With r2SCAN+D3(BJ), we obtain for In-site Pb (Pb_In) (site 6 of 6) in trigonal In6Te2Se3S (P3m1, No. 156) (site fraction 1/18) a lattice parameter a of 4.109 Å, a c-axis length of 25.67 Å, an average bond length at the dopant site (4 nearest neighbors) of 2.963 Å and an atomic volume change ΔΩ/Ω0 of 0.979 %.
Calculations on Cd2SeTe (Cm) with HSE06 hybrid DFT yield a lattice parameter a of 16.62 Å, a cell length b of 4.498 Å, a c-axis length of 7.769 Å, a ρ_calc of 5.582 g cm⁻³, a mean NN distance of 2.713 Å and a conventional-cell β of 117.9 °.
With HSE06 hybrid DFT, we obtain for cubic AuBa2As (Fm-3m, No. 225) a lattice parameter a of 5.653 Å, a cell length b of 5.653 Å, a c-axis length of 7.994 Å, a ρ_calc of 7.106 g cm⁻³, a mean NN distance of 3.462 Å and a mean separation ⟨d⟩ between arsenic and its 8 closest neighbors of 3.462 Å.
With r2SCAN meta-GGA, we obtain for antiperovskite SnCa3O a lattice parameter a of 4.818 Å. Experiment gives it a = 4.83 Å (cubic antiperovskite).
With r2SCAN+D3(BJ), we obtain for S-site Sb (Sb_S) (site 6 of 8) in monoclinic ReVMo2S8 (Cm, No. 8) (site fraction 1/16) a lattice parameter a of 24.90 Å, a cell length b of 3.165 Å, a c-axis length of 5.495 Å, an average bond length at the dopant site (3 nearest neighbors) of 2.770 Å and an atomic volume change ΔΩ/Ω0 of 1.654 %.
With r2SCAN meta-GGA, we obtain for tetragonal OsCeSi3 (I4mm, No. 107) a lattice parameter a of 4.194 Å and a c-axis length of 9.981 Å.
Calculations on orthorhombic SnRh2 (Pnma, No. 62) with r2SCAN meta-GGA yield a lattice parameter a of 5.547 Å, a cell length b of 4.224 Å, a c-axis length of 8.051 Å, a ρ_calc of 11.43 g cm⁻³, a mean NN distance of 2.655 Å and a minimum interatomic distance of 2.643 Å. In experiments on it, a = 5.52, b = 4.221, c = 8.209 Å (diffraction, on the paper's own axes).
With r2SCAN+D3(BJ), we obtain for Se-site As (As_Se) (site 3 of 5) in trigonal Sn2Hf2S3Se5 (P3m1, No. 156) (site fraction 1/15) a lattice parameter a of 3.737 Å, a c-axis length of 24.14 Å, an average bond length at the dopant site (3 nearest neighbors) of 2.642 Å and an atomic volume change ΔΩ/Ω0 of -1.222 %.
Calculations on BaCaBiBr (R-3m) with r2SCAN meta-GGA yield a lattice parameter a of 5.304 Å and a c-axis length of 39.28 Å.
Calculations on tetragonal LaOBiS2 (P4/nmm, No. 129) with r2SCAN+D3(BJ) yield a lattice parameter a of 4.027 Å, a c-axis length of 13.97 Å, a ρ_calc of 6.276 g cm⁻³, a mean NN distance of 2.515 Å and a mean separation ⟨d⟩ between lanthanum and its 4 closest neighbors of 2.370 Å. As measured, it has a = 4.065, c = 13.861 Å (tetragonal layered, CeOBiS2 type, 300 K, synchrotron powder XRD).
Calculations on pyrochlore Nb2Ca2O7 with HSE06 hybrid DFT yield a lattice parameter a of 10.41 Å. Measurements on it find a = 10.34 Å (diffraction).
With r2SCAN meta-GGA, we obtain for tetragonal Os2YSi2 (I4/mmm, No. 139) a lattice parameter a of 4.168 Å, a c-axis length of 9.607 Å, a ρ_calc of 10.46 g cm⁻³, a mean NN distance of 2.541 Å and a minimum interatomic distance of 2.382 Å. Experiment gives it a = 4.135 Å (diffraction).